RbIrF5 (P4/mmm)
functional: DFT (r2SCAN)
calculated least direct gap: 0.72 eV

Li2WO4-IV
functional: hybrid DFT (HSE06)
calculated least direct gap: 5.65 eV
calculated band gap with spin-orbit coupling: 5.36 eV
density: 6.14 g/cm³
energy above competing phases: 57 meV/atom
measured: Li2WO4 (R-3): optical gap 3.5 eV (indirect-transition Tauc fit, Kubelka-Munk Tauc plot)

AuVF7 (Pm)
functional: r2SCAN+U
calculated least direct gap: 0.47 eV

Na3TaSe4 (I-43m)
functional: hybrid DFT (HSE06)
calculated least direct gap: 2.44 eV

Ba3Fe2O7 (Pm)
functional: r2SCAN+U
calculated least direct gap: 0.73 eV

Sr2PdO3 (Immm)
functional: hybrid DFT (HSE06)
calculated least direct gap: 2.31 eV

SrSiF6 (R-3m)
functional: hybrid DFT (HSE06)
calculated least direct gap: 10.07 eV

KSr3SiCl3 (Pm-3m)
functional: HSEsol
calculated least direct gap: 0.49 eV
density: 3.06 g/cm³
energy above competing phases: 11 meV/atom

CuTiSnS4 (Imma)
functional: hybrid DFT (HSE06)
calculated least direct gap: 0.60 eV

KNbTeO6 (Pnma)
functional: r2SCANh
calculated least direct gap: 4.20 eV
calculated band gap with spin-orbit coupling: 4.10 eV
density: 4.38 g/cm³
energy above competing phases: -71 meV/atom

3C-SiC (F-43m)
functional: DFT-PBE
calculated least direct gap: 4.53 eV
measured: smallest direct gap 6.0 eV (cubic, 300 K)

KLi2As (Pmmn)
functional: hybrid DFT (HSE06)
calculated least direct gap: 1.38 eV

TiCoBi (F-43m)
functional: hybrid DFT (HSE06)
calculated least direct gap: 2.20 eV

NaHoO2 (R-3m)
functional: hybrid DFT (HSE06)
remark: 4f levels left out
calculated least direct gap: 6.03 eV

Rb2ScSbS4 (R-3m)
functional: hybrid DFT (HSE06)
calculated least direct gap: 2.32 eV

OsInGa2 (P2_1/c)
functional: hybrid DFT (HSE06)
calculated least direct gap: 1.41 eV

GdFeO3-type YTiO3
functional: r2SCAN+U+rVV10
calculated least direct gap: 1.25 eV
measured: band gap 1.0 eV (perovskite, Mott insulator)

Rb2NiF6 (Fm-3m)
functional: hybrid DFT (HSE06)
calculated least direct gap: 4.69 eV

BOF (Pmn21)
functional: HSE06+D3
calculated least direct gap: 11.18 eV
density: 2.80 g/cm³

Cs2Se3 (Cmc2_1)
functional: hybrid DFT (HSE06)
calculated least direct gap: 1.76 eV

BaZr(BO3)2 (R-3)
functional: hybrid DFT (HSE06)
calculated least direct gap: 6.16 eV
density: 4.36 g/cm³
energy above competing phases: -25 meV/atom

BaCo2O4 (P2_1/m)
functional: hybrid DFT (HSE06)
calculated least direct gap: 4.06 eV
density: 6.21 g/cm³

AgI (Fm-3m)
functional: r2SCAN+rVV10
calculated least direct gap: 3.12 eV
measured: AgI (P63mc): band gap 2.8 eV

CrF4 (I41md)
functional: DFT (r2SCAN)
calculated least direct gap: 0.94 eV

Ag2Sn2Te3 (R-3m)
functional: hybrid DFT (HSE06)
calculated least direct gap: 0.81 eV

Sc3O3(AsO4) (R3m)
functional: DFT (r2SCAN)
calculated least direct gap: 5.12 eV

LiFe2F6 (P2)
functional: r2SCAN+U
calculated least direct gap: 0.99 eV

Ba2TiOF6 (Cc)
functional: hybrid DFT (HSE06)
calculated least direct gap: 6.01 eV
density: 4.81 g/cm³
energy above competing phases: 11 meV/atom

Na2YbHfF8 (I-4)
functional: hybrid DFT (HSE06)
calculated least direct gap: 2.55 eV

LiMn4GaAs4 (I-42m)
functional: hybrid DFT (HSE06)
calculated least direct gap: 1.30 eV

La2NbReN6 (R3)
functional: hybrid DFT (HSE06)
calculated least direct gap: 1.97 eV

Ra2MgUO6 (Fm-3m)
functional: hybrid DFT (HSE06)
calculated least direct gap: 3.86 eV